BaLaFeH7 in F-43m was studied in DFT-r2SCAN, where its net magnetic moment equals 0.00 μB per atom. B(iPr)Cl2, 100 °C was studied in B3LYP-D3(BJ) saddle energies with OrbMol vibrations in transition-state theory, where its log10 of the selectivity for oxide equals -5.30. Within vdW-DF-cx, Zn2TeSe in P-4m2 is found to have a volume of 25.4 Å³ per atom. a MgCu2(111) slab in Fd-3m was studied in DFT-PBE, where its surface energy equals 1.23 J/m². Within DFT-r2SCAN, YZrSi2 in P21/m is found to have a formation energy of -0.88 eV per atom. Within r2SCAN+rVV10, TaRhTe4 in Pmn21 is found to have a volume of 26.6 Å³ per atom. Within DFT-r2SCAN, LaPt in Pm-3m is found to have a density of 11.37 g/cm³, an energy above competing phases of 130 meV/atom, a cohesive energy of 5.95 eV/atom and a states at Fermi level of 0.69 per eV per atom. NaTl2PO4 in P21/m was studied in DFT-r2SCAN, where its theoretical band gap equals 3.52 eV. CH3|Ge2|Br at +1.2% strain with 6×10¹² holes per cm² was studied in DFT-r2SCAN, where its Stark shift of the gap equals -34 meV. Within r2SCAN+rVV10, KAuS2 in P4/mbm is found to have a density of 5.19 g/cm³, an energy above competing phases of -35 meV/atom and a cohesive energy of 3.41 eV/atom. Within DFT-r2SCAN, Ga3AsTe2 in P63/mcm is found to have a net magnetic moment of 0.00 μB per atom. the type-B CoSi2/Si interface with 1/3 ML P in plane 2 and a doping concentration of 3 × 10²⁰ cm⁻³ was studied in DFT-PBE, where its work of separation equals 2.61 J/m². Measurements on HgPo (Fm-3m) find a volume of 30.52 Å³/atom (diffraction). Within DFT-PBEsol, HgPo in Fm-3m is found to have a volume of 29.3 Å³ per atom. a SrCoN(110) slab in Cmcm was studied in DFT-r2SCAN, where its barrier to splitting gaseous NH3 in r2SCAN equals 0.00 eV, its barrier to splitting adsorbed NH3 in r2SCAN equals 0.22 eV, its transition-state energy for splitting NH3 in r2SCAN equals -0.47 eV, its adsorption energy of whole NH3 in r2SCAN equals -0.69 eV and its energy of NH3's fragments side by side in r2SCAN equals -0.81 eV. BaSc3Sb2 in P4/nmm was studied in DFT-PBE, where its volume equals 30.3 Å³ per atom. Within DFT-r2SCAN, a neutral O monovacancy (V_O) in LiBiO3 in R-3 is found to have a change of the net moment by a vacancy of 0.00 μB.